Simulation summary

Compound & Space group & System & Method & Remark & Result & experiment \\
\hline
NaLiRh$_5$Au$_5$In$_{20}$ & Cm, no. 8 & - & r²SCAN & - & compression modulus 87 GPa & - \\
Sc$_3$WRe$_5$ & R$\bar{3}$m, no. 166 & (0001) surface & r²SCAN & - & surface energy γ 2.73 J m⁻² & - \\
BaAg2GeS4 & I-42m & - & an optimally tuned hybrid with spin-orbit coupling & - & computed band gap 2.09 eV & band gap = 2.02 eV (powder, UV-Vis-NIR diffuse reflectance) \\
CdGeAs$_2$N$_4$ & P2$_1$, no. 4 & (001) surface & r2SCAN+rVV10 & - & E$_{vac}$ − E$_{VBM}$ 5.32 eV & - \\
ordered spinel Li$_2$MgMn$_3$O$_8$ & - & - & HSE & - & computed band gap 3.89 eV & - \\
Ba$_2$AgBr$_3$ & P2$_1$/m, no. 11 & neutral vacancy on the Br sublattice (V$_{\mathrm{Br}}$) & r2SCAN+rVV10 & - & M$_{tot}$(with vacancy) − M$_{tot}$(pristine) 1 μB & - \\
β-CuGaO$_2$ & - & (012) surface & r2SCAN+rVV10 & may be polar & surface energy γ 1.23 J m⁻² & - \\
Mg3Hg2Be5F20 & Fddd & - & r²SCAN & - & compression modulus 96 GPa & - \\
CuReO$_4$ & P$\bar{4}$3m, no. 215 & (110) surface & r2SCAN+U+rVV10 & - & surface energy γ 0.43 J m⁻² & - \\
Zr$_5$C$_4$N & R$\bar{3}$m, no. 166 & (10$\bar{1}$10) surface & r²SCAN & on (1 0 −1 10), with the saddle 0.08 eV below the gas & NH$_3$ dissociation barrier starting from the gas-phase molecule at the r2SCAN level 0.00 eV & - \\
TiV$_2$N$_3$ & C2/m, no. 12 & (10$\bar{1}$) surface & r²SCAN & - & surface energy γ 1.47 J m⁻² & - \\
Bi$_2$O$_2$(C$_4$O$_4$) & C2/m, no. 12 & - & r2SCAN+rVV10 & - & compression modulus 48 GPa & - \\